First-principles data

Zr3In2Al [P4/mmm, No. 123], point defect H_i (q = 0), supercell size: 24 atoms, reference: pure elements / r2SCAN+SOC / E_f: -0.08 eV
HfNiPdSn [F-43m, No. 216] / HSE06 / mean density of states in a window of roughly ±0.4 eV centred on EF: 0.302 states/eV per atom / mixing enthalpy with respect to Fm-3m HfPd2Sn and Fm-3m HfNi2Sn: 34.99 meV/atom
FeZn2 [Cmcm, No. 63] / HSE06 / mean density of states in a window of roughly ±0.2 eV centred on EF: 0.246 states/eV per atom / DOS spin polarization near EF: -5.40 % / largest single-site spin moment (m_max): 2.932 μB
SrCo2Ga3 [Cmcm, No. 63], point defect Co_i (q = 0), 24-atom simulation cell / r²SCAN / mean density of states in a window of roughly ±0.4 eV centred on EF: 0.573 states/eV per atom / DOS spin polarization near EF: -25.75 % / total spin magnetic moment of the cell: 8.986 μB / largest single-site spin moment (m_max): 1.796 μB
PdCu [R-3m, No. 166] / HISS / theoretical E_gap: 0.00 eV; vs observed: PdCu (Pm-3m): band gap 0 eV (metallic, no gap)
In5Ga3TeSe7 [P3m1] / HISS+SOC / theoretical maximum gap around the Fermi energy: 0.623 eV / theoretical E_LUMO − E_HOMO: 0.623 eV
SrCa4S5 [C2/m, No. 12] / r²SCAN / theoretical E_gap: 2.82 eV
InGaBSb3 [Imm2, No. 44] / r²SCAN / mean density of states in a window of roughly ±0.2 eV centred on EF: 0.043 states/eV per atom
LuAu3 [Pmmn, No. 59], (100) slab, 7.4 Å thick film / r2SCAN+rVV10 / work function: 4.26 eV
WPO5 [C2/c, No. 15], point defect F_O (site 2 of 3), 1/20 substitution / WC / mean density of states in a window of roughly ±0.4 eV centred on EF: 0.424 states/eV per atom
TiSn3S8 [P3m1, No. 156], point defect S_Sn (q = 0) (site 3 of 3), supercell size: 48 atoms, reference: pure elements / rVV10 (remark: doubtful: the cells may differ in a second way, such as a distortion that only some of them made, so their differences needn't come from the stated change) / E_f: 2.53 eV
ScCo4Au [F-43m] / PBEsol+DMFT / largest paramagnetic-state d-shell local moment at long times: 0.816 μB / largest instantaneous d-electron local moment: 1.588 μB